Computed values

formula & space group & system & method & volume [Å³/atom] & observed \\
\hline
GaAl2N3 & I4/mmm & +2% uniaxial strain along [100] & PBEsol & 8.8 & - \\
GaAl3N4 & I-42m & - & PBEsol & 10.7 & - \\
zinc-blende gallium arsenide & - & -3% isotropic strain within the (001) plane & GFN1-xTB (tight binding) & 23.3 & unstrained GaAs (F-43m): volume 22.59 Å³/atom (diffraction) \\
magnesium metasilicate & R-3c & - & LDA & 10.1 & MgSiO3 (Pbca): volume 10.40 Å³/atom (diffraction) \\
rutile tin dioxide & - & at a pressure of 6 GPa & PBEsol & 11.9 & SnO2 (P42/mnm) at ambient pressure: volume 11.91 Å³/atom (diffraction) \\
dolomite-type CaB2SnO6 & - & - & PBEsol & 11.0 & volume 10.96 Å³/atom (diffraction) \\
AlBAs2 & P-4m2 & +0.5% uniaxial strain along [100] & MACE-MPA-0 (machine-learned potential) & 18.6 & - \\
GaAlAs2 & P3m1 & - & PBEsol+D3(BJ) & 22.4 & - \\
pyrite-type ruthenium diselenide & - & at a pressure of 3 GPa & PET-OMAD-S (machine-learned potential) & 16.9 & RuSe2 (Pa-3) at ambient pressure: volume 17.41 Å³/atom (diffraction) \\
fcc iridium & Fm-3m & uniaxial [001] strain of +3.6% & MEAM (force field) & 14.4 & unstrained Ir (Fm-3m): volume 14.15 Å³/atom (diffraction) \\
diniobium carbide & P-3m1 & - & LDA & 13.6 & - \\
YScAl2N4 & R-3m & - & PET-MAD-S 1.6 (machine-learned potential) & 10.6 & - \\